Cd₄SSeTe₂ [P3m1, no. 156], -2% axial strain in the [0001] direction by PBEsol → volume 30.0 Å³/atom
HfSiSe [P4/nmm, no. 129], lattice fixed to that of HfSiTe by PBE+D3(BJ) → mean distance to the nearest neighbour 2.731 Å, mean distance from the Se site to its 4 nearest neighbours 2.810 Å
MgS₂ [R3̄m, no. 166], under +3% shear between [0001] and [11̄00] by HSE06@PBE → calculated band gap 2.07 eV
NbWSSe3 [P3m1], -0.5% biaxial strain in the (0001) plane by GFN1-xTB (tight binding) → volume 17.7 Å³/atom
ordered Hg₀.₅Zn₀.₅S [P3m1, no. 156], (0001) plane strained biaxially by -0.8% by PET-OMAD-S+D3(BJ) (machine-learned potential) → energy relative to the unstrained cell 0.909 meV/atom, mean in-plane stress, positive in tension -0.853 GPa
γ-TiCu [P4/nmm], at 16 GPa by LDA → density of states within about 0.2 eV of the Fermi level 0.549 states/eV per atom, mean Fermi velocity 4.196 10⁵ m/s
TiAl3-type TaGa₃ by r2SCAN → volume 15.7 Å³/atom; vs measured: volume = 16.05 Å³/atom (diffraction)
ScInGa₂O₆ [P3̄m1, no. 164] by PBE → hole mass (harmonic mean over directions) 2.314 m_e
Ta4C3Si [P63/mmc] by r2SCAN → volume 12.4 Å³/atom
InBP₂ [R3m, no. 160], (101̄0) plane strained biaxially by +3% by PBE → volume 19.2 Å³/atom
Hf₃Se₂Te₄ [P3m1, no. 156] by LDA → density of states within about 0.2 eV of the Fermi level 0.262 states/eV per atom
CuZnO₂ [P4̄m2, no. 115] by SevenNet-l3i5 (machine-learned potential) (remark: without LO-TO splitting) → top optical phonon 439 cm-1
HfZrTi2O8 [P-4m2], -2.4% biaxial strain in the (110) plane by PBEsol → calculated band gap 2.14 eV
TiSi6C7 [R3m], +1.5% uniaxial strain along [0001] by PET-OMat-S (machine-learned potential) → energy relative to the unstrained cell 3.293 meV/atom, uniaxial stress, positive in tension 6.354 GPa
cubic BaZrO₃ [Pm3̄m, no. 221], -0.5% axial strain in the [111] direction by rigid-ion Morse (force field) → volume 14.7 Å³/atom; vs measured: unstrained BaZrO3 (Pm-3m): volume = 14.73 Å³/atom (diffraction)
Al2SeS [P-6m2], +1.6% biaxial strain in the (0001) plane, other dimensions held by PBE+D3(BJ) → energy relative to the unstrained cell 4.118 meV/atom, mean in-plane stress, positive in tension 1.948 GPa
Pt₅Ni₃ [Cmm2, no. 35] by PET-OMat-S (machine-learned potential) → volume 14.0 Å³/atom
K₂PbSnF₆ [P4/mmm, no. 123] by r2SCAN (remark: doubtful) → mean electron mass 0.73 m_e
HfTi3O8 [Cmmm], -1% biaxial strain in the (001) plane by LDA → calculated smallest direct gap 2.056 eV
RbBSe3 [P21/c], +1.6% biaxial strain in the (100) plane, other dimensions held by PBE → hole mass (harmonic mean over directions) 1.471 m_e, energy relative to the unstrained cell 1.904 meV/atom, mean in-plane stress, positive in tension 0.625 GPa
Ca₂Ag₂CTe [P6̄m2, no. 187] by LAK (remark: doubtful: it includes the strain energy of another functional's geometry) → energy of formation 0.16 eV/atom
Ni [I4/mmm, no. 139], under an applied pressure of 2 GPa by MACE-MPA-0 (machine-learned potential) → volume 10.8 Å³/atom; vs measured: Ni (Fm-3m) at ambient pressure: volume = 10.94 Å³/atom (293 K, diffraction)
LuSi2TaO8 [I-4m2] by LAK → mean electron mass 2.00 m_e
FeCo9 [Amm2], -1% uniaxial strain along [010] by PBE → longest distance from Fe to its first shell of neighbours 2.524 Å, mean transverse strain 0.320 %